[r2SCAN meta-GGA] fcc Ca (Fm-3m): cohesive energy per atom = 2.08 eV atom⁻¹; vs experiment: cohesive energy = 176 kJ/mol (sublimation enthalpy)
[PBE+D3, under hydrostatic pressure] bismuthinite (Bi2S3) (Pnma): bulk modulus B0 = 40 GPa; vs experiment: bulk modulus = 36.6 GPa (pressure-volume equation of state)
[rev-vdW-DF2] B2 IrAl: atomic volume = 13.6 Å³ per atom
[optB86b-vdW] xenotime-type LuPO4: lattice parameter a = 6.815 Å, unit-cell edge length c = 5.982 Å; vs experiment: a = 6.79, c = 5.956 Å (298 K, diffraction)
[MS2] CoS2 (Pa-3): heat of formation = -0.47 eV atom⁻¹; vs experiment: formation enthalpy = -33.5 kcal/mol (298 K)
[PBE0] Li(H2SeO3)(HSeO3) (No. 7): lattice parameter a = 5.486 Å, lattice parameter b = 8.443 Å, unit-cell edge length c = 7.113 Å, unit-cell angle β = 123.04 deg
[evGW0] wurtzite ZnS (P63mc), on the r2SCAN structure: calculated bandgap energy = 3.97 eV; vs experiment: band gap = 3.91 eV (2H, 2 K, gap at Gamma)
[optB88-vdW] layered LiVO2 (remark: in its own antiferromagnetic order): net magnetization = 0.00 μ_B/atom
[LAK] lacunar spinel GaNb4S8: heat of formation = -1.23 eV atom⁻¹
[MS2] zinc blende AlP (No. 216): zone-centre transverse optical phonon frequency = 452 1/cm; vs experiment: zone-centre TO phonon = 54.5 meV, or 440 cm⁻¹ (zincblende)
[HSE06 with spin-orbit coupling] AgAsSe2 (No. 166), r²SCAN-relaxed geometry: calculated Eg (direct) = 1.21 eV; vs experiment: AgAsSe2 (rocksalt (B1), Fm-3m): band gap = 0.9 eV
[HSE06+D3] Ruddlesden-Popper Sr2TiO4 (No. 139) (remark: of the electrons alone, at long wavelengths): optical refractive index = 2.06, optical birefringence = 0.0281
[r²SCAN0] ZnTa2O6 (P42/mnm) (remark: of the electrons alone, at long wavelengths): optical refractive index = 2.11, optical birefringence = 0.0755
[optB88-vdW] bixbyite-type Tm2S3: lattice parameter a = 12.506 Å; vs experiment: a = 12.449 Å (θ, Mn2O3 type)
[vdW-DF3-opt2] IrS2 (Pnma): lattice parameter a = 19.905 Å, lattice parameter b = 3.590 Å, unit-cell edge length c = 5.649 Å; vs experiment: a = 19.791, b = 3.567, c = 5.624 Å (diffraction, on the paper's own axes)
[OFR2] Er2CdS4 (No. 227): atomic volume = 24.2 Å³ per atom; vs experiment: volume = 24.42 Å³/atom (diffraction)
[r²SCAN0] scheelite-type PbWO4 (No. 88): static εr = 26.2; vs experiment: static permittivity = 21.4 (ceramic, microwave frequency)
[vdW-DF-cx] NbIr (No. 123): atomic volume = 15.6 Å³ per atom; vs experiment: volume = 15.67 Å³/atom (diffraction)
[LAK] rock salt CaO (No. 225): heat of formation = -3.21 eV atom⁻¹; vs experiment: formation enthalpy = -635.1 kJ/mol (cubic, 298 K)
[optB86b-vdW] perovskite KMgF3 (remark: without LO-TO splitting): highest optical phonon frequency at Γ = 463 1/cm; vs experiment: highest zone-centre phonon = 456.7 cm⁻¹ (single crystal, infrared reflectivity at room temperature)
[HSEsol] rock salt BaS (No. 225) (remark: of the electrons alone, at long wavelengths): optical refractive index = 2.10, optical birefringence = 0.000; vs experiment: refractive index = 2.155 (at 589 nm)
[rev-vdW-DF2] TlBiTe2 (No. 166): heat of formation = -0.29 eV atom⁻¹
[DFT (PBEsol)] ErPO4 (I41/amd): heat of formation = -3.15 eV atom⁻¹; vs experiment: formation enthalpy = -1985 kJ/mol, or -3.429 eV/atom (powder, 298 K, oxide-melt drop solution calorimetry)
[r²SCAN0] KCu4AsS4 (P21): heat of formation = -0.57 eV atom⁻¹
[vdW-DF3-opt2] stephanite (Ag5SbS4): calculated bandgap energy = 0.66 eV; vs experiment: band gap = 1.62 eV (stephanite, powder, diffuse reflectance spectroscopy)
[r2SCAN meta-GGA] Ba(IO3)2·H2O (No. 15): lattice parameter a = 13.214 Å, lattice parameter b = 8.021 Å, unit-cell edge length c = 9.024 Å, unit-cell angle β = 131.36 deg; vs experiment: b = 7.981 Å (single crystal, 295 K, single-crystal X-ray diffraction, on the paper's own axes)
[vdW-DF3-opt2] Be3Mn4Si3O12S (P-43n): lattice parameter a = 8.252 Å; vs experiment: a = 8.291 Å (helvite)
[HSEsol] Ti4Ni2O (Fd-3m): site-resolved spin magnetic moment of Ti = 0.47 Bohr magnetons, site-resolved spin magnetic moment of Ni = 0.54 Bohr magnetons
[RPBE] MnAl2O4 spinel (Fd-3m) (remark: in its own antiferromagnetic order): net magnetization = 0.00 μ_B/atom
[r2SCAN meta-GGA] gamma-CuI: G_iso = 16.3 GPa, tensile modulus (isotropic) = 43.5 GPa, isotropic transverse contraction ratio = 0.333, elastic constant C11 = 55.8 GPa, elastic constant C12 = 37.4 GPa, elastic constant C13 = 37.4 GPa; vs experiment: C11 = 45.1 GPa (sphalerite), C12 = 30.7 GPa (sphalerite)
[DFT (PBEsol)] La2ZrS5 (Pnma): atomic volume = 21.1 Å³ per atom; vs experiment: volume = 21.71 Å³/atom (100 K, diffraction)
[DFT-LDA] BaSm2Ti4O12 (No. 6): atomic volume = 11.7 Å³ per atom